{"formula": "InTe", "sg": "R3m", "xc": "HSE06+D3(BJ)", "calculated E_gap [eV]": 0.83, "experiment": "InTe (tetragonal TlSe-type, I4/mcm): band gap 0.4 eV (77 K, scanning tunnelling spectroscopy)"}
{"formula": "PtPd2MnO6", "sg": "Cmmm", "xc": "r2SCAN+rVV10", "net magnetization [Bohr magnetons per atom]": 0.46}
{"formula": "TiVBr6", "sg": "P-31m", "xc": "rVV10", "enthalpy of formation [eV per atom]": -1.37}
{"formula": "Zn4CdS4Te", "sg": "R3m", "case": "at the lattice parameters of MgZn4S4Te", "xc": "LDA", "remark": "doubtful: the gap is so narrow that the bands may be crossed or inverted", "calculated E_gap [eV]": 0.02}
{"formula": "Sn2In3", "sg": "P-3m1", "xc": "LDA (VWN)", "electronic density of states near the Fermi level (within about 0.2 eV) [states/eV per atom]": 0.493}
{"formula": "R-Nb2O5", "case": "[001] axis strained uniaxially by -3%", "xc": "HISS", "remark": "without LO-TO splitting", "ω_max(Γ) [cm⁻¹]": 849, "experiment": "unstrained Nb2O5 (N, C2/m): highest zone-centre phonon 995 cm⁻¹ (298 K)"}
{"formula": "GaIn4PSb4", "sg": "R3m", "xc": "optB86b-vdW", "electronic density of states near the Fermi level (within about 0.2 eV) [states/eV per atom]": 0.045}
{"formula": "AuIrBa2N", "sg": "P4/mmm", "xc": "HSE06", "volume per atom [Å^3/atom]": 25.1}
{"formula": "anatase-type ZrO2", "sg": "I41/amd", "case": "-1.2% biaxial strain in the (110) plane", "xc": "HSE06", "calculated minimum direct energy gap [eV]": 5.723, "experiment": "unstrained ZrO2 (monoclinic, P21/c): smallest direct gap 5.3 eV (electron energy loss spectroscopy)"}
{"formula": "Bi2Al5AsSb2", "sg": "R3m", "xc": "r²SCAN", "remark": "without LO-TO splitting", "ω_max(Γ) [cm⁻¹]": 353}
{"formula": "Sc4N2O3", "sg": "C2/m", "xc": "PBEsol", "bulk modulus [GPa]": 154}
{"formula": "Zn2CdMgTe4", "sg": "I-4", "xc": "TASK", "electron effective mass [m_0]": 0.18}